DFT results

Q: What does r²SCAN give for ordered ZrGe0.5Si1.5 (Amm2, orthorhombic)?
A: The computed band gap is 0.00 eV.

Q: What does HSE06 give for Ac2GaN3 (Cmcm)?
A: The computed direct band gap is 2.16 eV and the computed E_g^SOC is 2.00 eV.

Q: What does r²SCAN give for ordered Ba0.5Sr0.5MnO3 (P31m, trigonal)?
A: The crystallographic density D_x is 5.43 g/cm^3 and the cohesive energy E_c is 5.33 eV per atom.

Q: What does r²SCAN give for the Vac(Cu)× defect in Na2BaCuGaSi3 (Pmn21, orthorhombic) (Cu-rich)?
A: The formation energy E_f is 1.14 eV.

Q: What does r²SCAN give for CsBaTa3Ru8In2Sn5 (Pmm2, orthorhombic) (remark: the magnetic order is undecided)?
A: The net magnetization is 0.04 μ_B/atom.

Task: estimate the HSE06 result for LiAlGe2N4 (I-42m).
Answer: computed direct band gap 3.99 eV and computed E_g^SOC 3.97 eV

Task: estimate the an optimally tuned hybrid with spin-orbit coupling result for Ca3CuGa2P3S (R3m, rhombohedral).
Answer: computed band gap 0.78 eV

Q: What does r²SCAN give for a neutral O vacancy in Ba4ErRu3O12 (C2/m) (remark: 4f moments left out)?
A: The net moment change per monovacancy (ΔM_vac) is 0.00 μB.

Q: What does r²SCAN give for Zr12Sn2TcSiO32 (Fmm2) (remark: the magnetic order is undecided)?
A: The net magnetization is 0.06 μ_B/atom.

Task: estimate the r²SCAN result for NaSc4N3 (R-3m, rhombohedral).
Answer: atomic volume 15.6 Å³/atom

Q: What does r²SCAN give for Pd8InB (R-3, rhombohedral)?
A: The net magnetization is 0.00 μ_B/atom.

Task: estimate the r2SCAN+U result for CrVO4 (Imma).
Answer: atomic volume 10.1 Å³/atom
Experiment gives CrVO4 (Cmcm) a volume of 11.38 Å³/atom (diffraction).

Q: What does r²SCAN give for Be6BN4 (R3m, rhombohedral)?
A: The crystallographic density D_x is 2.70 g/cm^3, the energy relative to the most stable decomposition products is 151 meV per atom and the cohesive energy E_c is 5.34 eV per atom.

Task: estimate the derived from the study of a defect (r2SCAN, against HSE06's band edges), and from the study of self-trapping (r2SCAN, with the carrier's self-interaction removed) result for the H(i) defect in Zr3SiO8 (I-42m, tetragonal).
Answer: energy cost of replacing a hole with a proton -1.18 eV

Q: What does r2SCAN+rVV10 give for Zr15Zn2AlSb2 (R-3m, rhombohedral)?
A: The net magnetization is 0.00 μ_B/atom.

Task: estimate the r2SCANh result for Bi2MnO4 (P42/mbc, tetragonal).
Answer: computed direct band gap 1.92 eV, computed E_g^SOC 1.80 eV, crystallographic density D_x 7.56 g/cm^3 and energy relative to the most stable decomposition products 42 meV per atom

Q: What does r²SCAN give for TiV2C2 (P-3m1)?
A: The ΔE_f is -0.67 eV per atom.

Task: estimate the r²SCAN result for ordered KHf0.75Ti2.25N4 (P4mm, tetragonal).
Answer: bulk modulus 174 GPa

Task: estimate the HSEsol result for Li8Sn11RuBr32 (P1, triclinic).
Answer: computed band gap 2.74 eV

Q: What does r2SCAN+rVV10, with faces that a learned potential relaxed and DFT didn't give for CdS (Imm2, orthorhombic)?
A: The E_f (5 nm NP, from slabs relaxed by MLIP, not DFT) is -0.581 eV per atom.

Task: estimate the HSE06 result for NaLu2CuSe4 (R3m).
Answer: computed band gap 1.93 eV

Q: What does r²SCAN give for a Pb10Ir6O27(11-20) slab (R3m, rhombohedral)?
A: The work function φ is 5.13 eV.

Task: estimate the r²SCAN result for LaOF (Pnma, orthorhombic).
Answer: ΔE_f -4.12 eV per atom
In the lab, LaOF (R-3m) shows a formation enthalpy of -1211 kJ/mol (powder, 298 K, oxide melt drop solution calorimetry).

Task: estimate the r²SCAN result for the (010) surface of PbSiO3 (P2/c).
Answer: surface formation energy 0.50 J/m2

Q: What does PBEsol give for NaSr4O4F (I4/m, tetragonal)?
A: The ΔE_f is -2.75 eV per atom.

Q: What does r²SCAN give for Y7As3Se6 (R-3, rhombohedral)?
A: The crystallographic density D_x is 5.00 g/cm^3, the energy relative to the most stable decomposition products is 6 meV per atom and the cohesive energy E_c is 5.34 eV per atom.

Q: What does HSE06 give for ordered Sn0.25Ge0.5Si0.25 (I-42d, tetragonal)?
A: The computed band gap is 0.95 eV.

Q: What does r²SCAN give for Ni3Zn2Si (P4/mmm, tetragonal)?
A: The atomic volume is 11.4 Å³/atom.

Q: What does r2SCAN+U+rVV10 give for Ba2Ti6O13 (C2/m, monoclinic)?
A: The crystallographic density D_x is 4.79 g/cm^3 and the energy relative to the most stable decomposition products is 0 meV per atom.

Q: What does r2SCAN+rVV10 give for Sr3TeS2 (P-3m1, trigonal)?
A: The G-modulus is 31 GPa and the modulus of elasticity is 76 GPa.

Task: estimate the r²SCAN result for Ga3AsS3 (Pmn21, orthorhombic).
Answer: ΔE_f -0.69 eV per atom

Q: What does r²SCAN give for the (110) surface of AgTaF6 (P42/mcm)?
A: The surface formation energy is 0.21 J/m2.